When monoclinic Rb₂PbCd₂Se₄ in C2/m (at 2 GPa) is calculated with TASK, the energy at which optical absorption first reaches 10 per micrometre is 3.675 eV, the reflectance (589 nm) is 16.99 %, the refractive index n (λ = 589 nm) is 2.403, the imaginary part of the refractive index at 589 nm is 0.000, the refractive index n (λ = 193 nm) is 1.486 and the imaginary part of the refractive index at 193 nm is 1.384.

When trigonal NbMoSiC₃ in P3m1 (P3m1 order with 21% unlike pairs) is calculated with r²SCAN, the volumetric mass density is 5.616 g cm⁻³, the average nearest-neighbor distance is 1.969 Å, the lattice parameter a is 3.236 Å and the lattice parameter c is 33.00 Å.

We ran r²SCAN on tetragonal Co₆AlGa in P4/mmm (+1.5% biaxial strain in the (110) plane) and found that its DOS within ~0.2 eV of E_F is 0.605 states/eV per atom, its degree of spin polarisation around E_F is -47.59 % and its largest on-site spin moment is 1.763 Bohr magnetons.

When triclinic NaZn₂AlSe₄ in P1 is calculated with N12, the ΔH_f is -0.70 eV atom⁻¹.

We ran GGA-PBEsol on YCrCo6 in P4/mmm (remark: doubtful) and found that its volumetric mass density is 8.631 g cm⁻³, its average nearest-neighbor distance is 2.436 Å, its lattice parameter a is 3.643 Å, its lattice parameter c is 7.170 Å and its average of the 12 shortest interatomic distances from the Co site is 2.566 Å.

When monoclinic CuPtCo₂O₄ in P2/c (at 2 GPa) is calculated with r²SCAN, the mean atomic volume is 10.0 Å^3/atom.

When MgCu2SiS2Se2 in C2 is calculated with HSE06, the ΔH_f is -0.76 eV atom⁻¹.

We ran HSE06 on rhombohedral Sr₂La₂NiW₂O₁₂ in R-3m (at 5 GPa) and found that its net magnetization is 0.11 μ_B/atom. In the lab, Sr2La2NiW2O12 (R-3) at ambient pressure shows a saturation moment per atom of 0.1016 μB (powder, 2 K, SQUID saturation magnetization).

We ran GGA-PBEsol on cubic Ti₆CoPd in Pm-3 and found that its mean atomic volume is 14.9 Å^3/atom.

When orthorhombic Fe₃MnPtNi₇ in Pmmm is calculated with HSE06, the ΔH_f is -0.31 eV atom⁻¹.

We ran HSE06+D3 on orthorhombic C₂N₂Te₂ in P2₁2₁2₁ and found that its m_e* is 1.91 mₑ.

We ran GGA-PBEsol on orthorhombic ZnSiO₃ in Ibam (remark: doubtful: a label or description may not fit the structure that was computed) and found that its static dielectric constant ε_0 is 5.7.

When tetragonal CuPbSeF in P4/nmm is calculated with r²SCAN (remark: without LO-TO splitting), the highest Γ-point phonon frequency is 249 cm-1.

We ran HISS+SOC on rhombohedral LuNi₄Ga₂Al in R-3m (+1% biaxial strain in the (10-10) plane, other dimensions held) and found that its calculated band gap is 0.00 eV.

We ran r²SCAN on Cu2AuGaSe4 in I-42m (-2% biaxial strain in the (100) plane) and found that its strain energy is 1.901 meV/atom and its mean in-plane stress σ_∥ (positive = tensile) is -0.791 GPa.

When tetragonal ZnIn₂GeN₄ in I-42m is calculated with MACE-MPA-0+D3(BJ) (machine-learned potential), the single-crystal elastic constant C44 is 77.38 GPa, the Hill-averaged Poisson ratio is 0.319, the longitudinal wave speed c_L in a polycrystal is 5.532 km s⁻¹, the shear sound speed (polycrystalline) is 2.851 km s⁻¹ and the Debye temperature (elastic) is 399.8 K.